DFT results

## GeI₂ [R3̄m]
r²SCAN+rVV10 results
computed band gap: 2.2 eV
expt.: GeI2 (P-3m1): band gap 2.59 eV (optical measurement)